{"compound": "tetragonal RhRuHf₄", "space_group": "No. 123", "method": "PET-OMat-S (machine-learned potential)", "volume per atom [Å³/atom]": 18.7}
{"compound": "orthorhombic Zn₂CdMgO₄", "space_group": "No. 65", "method": "DFT-LDA", "electron effective mass m* [mₑ]": 0.18}
{"compound": "InGaAl3P5", "space_group": "R3m", "method": "GFN1-xTB (tight binding)", "volume per atom [Å³/atom]": 22.6}
{"compound": "orthorhombic BiYLa₂Te₂", "space_group": "No. 44", "system": "+2.4% uniaxial strain along [001], other dimensions held", "method": "r2SCAN meta-GGA", "density of states within about 0.2 eV of the Fermi energy [states/eV per atom]": 0.564, "strain energy [meV per atom]": 5.493, "uniaxial tensile stress (negative in compression) [GPa]": 2.114}
{"compound": "triclinic ZrHf₅Se₈", "space_group": "No. 1", "system": "-0.5% uniaxial strain along [001]", "method": "r2SCAN meta-GGA", "cell length a [Å]": 7.296, "unit-cell edge length b [Å]": 7.334, "c-axis lattice parameter [Å]": 7.391, "mass per unit volume [g cm⁻³]": 8.727, "average nearest-neighbor distance ⟨d_NN⟩ [Å]": 2.666, "shortest bond length from Se to its first coordination sphere [Å]": 2.629}
{"compound": "C28H16N2", "space_group": "C2/c", "system": "+3.6% shear strain between [010] and [001]", "method": "r²SCAN+D3(BJ)", "remark": "doubtful", "electron effective mass m* [mₑ]": 4.42}
{"compound": "cubic Ni₇Rh", "space_group": "No. 225", "system": "-0.8% biaxial strain in the (001) plane", "method": "PET-OMat-S (machine-learned potential)", "strain energy [meV per atom]": 1.194, "average in-plane stress (tensile positive) [GPa]": -2.146}
{"compound": "NbWMoS6", "space_group": "P3m1", "method": "rev-vdW-DF2", "remark": "doubtful: it includes the strain energy of another functional's geometry", "E_form [eV atom⁻¹]": -1.06}
{"compound": "monoclinic CrRbF₃", "space_group": "No. 12", "method": "GGA-PBEsol", "largest atomic spin magnetic moment [Bohr magnetons]": 3.454}
{"compound": "Be2ZnCd2SSe4", "space_group": "Cc", "system": "P1 order with 58% unlike pairs", "method": "r2SCAN meta-GGA", "electron effective mass m* [mₑ]": 0.18}
{"compound": "tetragonal TiZrSr₂O₆", "space_group": "No. 123", "method": "G0W0+BSE", "589 nm refractive index with excitonic contributions included": 2.256}
{"compound": "tetragonal Y₄La₄Ba", "space_group": "No. 139", "method": "r2SCAN meta-GGA", "incompressibility [GPa]": 26}
{"compound": "trigonal VTiZr₂S₈", "space_group": "No. 164", "system": "at 4 GPa", "method": "HSE06+D3(BJ)", "largest atomic spin magnetic moment [Bohr magnetons]": 1.234}
{"compound": "monoclinic C₂H₆O₆", "space_group": "No. 14", "system": "at 6 GPa", "method": "vdW-DF-cx", "volume per atom [Å³/atom]": 6.8, "experiment": "C2H6O6 (P21/c) at ambient pressure: volume 8.73 Å³/atom (100 K, diffraction)"}
{"compound": "monoclinic Sn₂Pb₄S₃Se₃", "space_group": "No. 8", "system": "-1% biaxial strain in the (100) plane", "method": "optB88-vdW", "strain energy [meV per atom]": 0.950, "average in-plane stress (tensile positive) [GPa]": -0.430}
{"compound": "tetragonal In₈P₇Sb", "space_group": "No. 115", "method": "TASK", "electron effective mass m* [mₑ]": 0.10}